First-principles data

Sn4S5Se3 (Cm), -2.4% biaxial strain in the (001) plane by HSE06@PBE -> calculated smallest valence-to-conduction band gap at the same k-point 1.034 eV; vs measured: unstrained SnS1.25Se0.75 (alloy, P-3m1): optical gap 1.71 eV (300 K, piezoreflectance)
VTaO$_5$ (Pm), at a pressure of 3 GPa by PBE -> calculated smallest valence-to-conduction band gap at the same k-point 1.282 eV
GaAl$_2$P$_2$As (P3m1), (10-10) plane strained biaxially by -3% by PBEsol -> calculated smallest valence-to-conduction band gap at the same k-point 1.445 eV
Ti$_3$CaSr$_2$O$_9$ (P4/mmm), at a pressure of 6 GPa by LAK -> calculated smallest valence-to-conduction band gap at the same k-point 3.017 eV
TlCsF$_3$ (Fm-3m) by HSE06@PBE -> calculated smallest valence-to-conduction band gap at the same k-point 3.326 eV
ordered AlAs$_{0.5}$Sb$_{0.5}$ (P3m1) by B3PW91 -> calculated smallest valence-to-conduction band gap at the same k-point 1.357 eV
rubidium hydrogen sulphate (RbHSO4) (#14), on the lattice of CsHSO4 by HSE06@PBE -> calculated smallest valence-to-conduction band gap at the same k-point 7.123 eV
ZnCdGe$_2$O$_6$ (R3), same cell size and shape as CdZnSn$_2$O$_6$ by HSE06@PBE -> calculated smallest valence-to-conduction band gap at the same k-point 2.454 eV
Sn$_3$N$_4$ (Fd-3m), at a pressure of 20 GPa by mBJ -> calculated smallest valence-to-conduction band gap at the same k-point 2.435 eV; vs measured: Sn3N4 (γ, spinel, Fd-3m) at ambient pressure: band gap 1.6 eV (direct, approximate)
Ge$_2$N$_2$O (Cmc2$_1$), (001) plane strained biaxially by +0.5% by PBEsol -> calculated smallest valence-to-conduction band gap at the same k-point 2.845 eV
wurtzite CdS by PBEsol -> calculated smallest valence-to-conduction band gap at the same k-point 1.082 eV; vs measured: band gap 2.42 eV (bulk)
GaAlAsSb (P3m1) by HSE06 -> calculated smallest valence-to-conduction band gap at the same k-point 0.939 eV
PtZrS$_4$ (P2/c), at a pressure of 4 GPa by HSE06@PBE -> calculated smallest valence-to-conduction band gap at the same k-point 1.031 eV
GeSnSeTe (P-6m2) by rev-vdW-DF2 (remark: doubtful: the gap is so narrow that the bands may be crossed or inverted) -> calculated smallest valence-to-conduction band gap at the same k-point 0.383 eV
delafossite AlCuO$_2$ (R-3m) by GW (G0W0 from PBE) -> calculated smallest valence-to-conduction band gap at the same k-point 3.545 eV
BiSH (P4/nmm) by HSE06 -> calculated smallest valence-to-conduction band gap at the same k-point 2.062 eV
Ga$_3$As$_2$P (P3m1) by LDA -> calculated smallest valence-to-conduction band gap at the same k-point 0.824 eV
Cu$_2$CsCl$_3$ (Cmcm) by GLLB-SC -> calculated smallest valence-to-conduction band gap at the same k-point 4.629 eV; vs measured: Cu2CsCl3 (Cmcm): optical gap 4.33 eV (film, 90 K, optical absorption)
ordered AlIn0.5Ga0.5O3 (No. 164), +1.6% biaxial strain in the (0001) plane, other dimensions held by HSE06@PBE -> calculated smallest valence-to-conduction band gap at the same k-point 3.916 eV
CsLuC2O6 (C2/c), at 5 GPa by HSE06@PBE -> calculated smallest valence-to-conduction band gap at the same k-point 6.645 eV
orthorhombic TiBaO$_3$, (100) plane strained biaxially by -2% by PBE -> calculated smallest valence-to-conduction band gap at the same k-point 2.086 eV; vs measured: unstrained TiBaO3 (P4mm): smallest direct gap 3.05 eV (298 K, optical absorption)
pyrochlore Y2Hf2O7 (Fd-3m) by PBEsol -> calculated smallest valence-to-conduction band gap at the same k-point 3.069 eV
sodalite-type MgO by HSE06 -> calculated smallest valence-to-conduction band gap at the same k-point 4.443 eV; vs measured: MgO (magnesia, Fm-3m): band gap 7.8 eV
WSSe, nanosheet, biaxial strain ε$_∥$ = -2.4% by GFN1-xTB (tight binding) -> calculated smallest valence-to-conduction band gap at the same k-point 2.540 eV